Computed values

Calculations on the sodium cadmium gallium selenide NaCd2GaSe4 (space group #82) with r²SCAN yield a hole eff. mass (directional harmonic avg.) of 0.441 m₀. Calculations on the strontium palladium germanide Sr2Pd3Ge (space group #166) with HSE06 yield a lowest zone-center optical phonon frequency (negative if imaginary) of 76.78 cm-1. Calculations on SiBiTe3 (space group #162) with HSE06+D3 (remark: without LO-TO splitting) yield an ω_max(Γ) of 508 cm-1. Calculations on LiO2Cl (space group #63) with BEEF-vdW yield a V/N of 15.7 Å³/atom. As measured, LiO2Cl (P42/ncm) has a volume of 14.35 Å³/atom (293 K, diffraction). Calculations on the Ti-Mo compound Ti4Mo (space group #87) with HSE06 yield a N(E) within ~0.2 eV of EF of 1.112 states/eV per atom. Calculations on Ba6Bi2SbBr3 (space group #12) with DD-RSH-CAM yield a computed energy band gap of 1.73 eV. With r2SCAN+rVV10, we obtain for Pb2GeSiSe8 (space group #12) a V/N of 25.4 Å³/atom. With HSE03, we obtain for the La-Ta-Nb-Ru compound La2Ta3NbRu6 (space group #107) a computed energy band gap of 0.00 eV. With rigid-ion Morse (force field), we obtain for the barium strontium oxide Ba2SrO3 (space group #71) a lowest zone-center optical phonon frequency (negative if imaginary) of 86.95 cm-1. Calculations on LaSc2NO2 (space group #164) with MACE-MPA-0 (machine-learned potential) (remark: without LO-TO splitting) yield an ω_max(Γ) of 481 cm-1. Calculations on the Mg-Sc-Sn compound Mg2ScSn (space group #123) (under 4 GPa pressure) with PET-OMAD-S (machine-learned potential) yield a V/N of 19.8 Å³/atom. With r²SCAN, we obtain for K2SiP2 (space group #72) a low-frequency dielectric constant of 9.0.